Computed values

According to LDA, the (11-20) surface of Ge2SiC (P3m1) (5.3 Å film) (remark: doubtful: it includes the strain energy of another functional's geometry) has a γ_surf of 0.9 J m-2.
At the r2SCAN level, TiTa2NbC4 (P2/m) shows a density of states within about 0.4 eV of the Fermi energy of 0.305 states/eV per atom.
According to PBEsol, neutral V(Se) in a sheet of GeSSe (36-atom cell, chemical potentials of the pure elements) (remark: doubtful: it includes the strain energy of another functional's geometry) has an energy of formation of 0.0 eV.
At the PBE level, SrTaNb2C6 (Cm) shows a density of states within about 0.4 eV of the Fermi energy of 0.367 states/eV per atom and a ΔE_mix vs. R3m SrNb3C6 and R3m SrTa3C6 of -1.157 meV/atom.
According to PET-OMat-S (machine-learned potential), the (100) surface of PtNiSi2 (Pmn21) (5.3 Å film) has a γ_surf of 1.5 J m-2.
At the HSE06@PBE level, CaAl2Si2-type BaCd2As2 shows a theoretical smallest valence-to-conduction band gap at the same k-point of 0.807 eV. Experiment gives it a band gap of 0.73 eV (powder, photoluminescence).
At the PBE level, the (10-10) surface of gallium monoselenide (P6_3/mmc) (slab thickness = 9.8 Å) shows a mean nearest-neighbour distance of 2.696 Å, a z_max − z_min of the slab's atomic positions of 8.695 Å and a smallest interatomic separation of 2.659 Å.
At the MACE-MPA-0+D3(BJ) (machine-learned potential) level, MgSn3O4 (Pmm2) shows an enthalpy of formation of -1.7 eV/atom.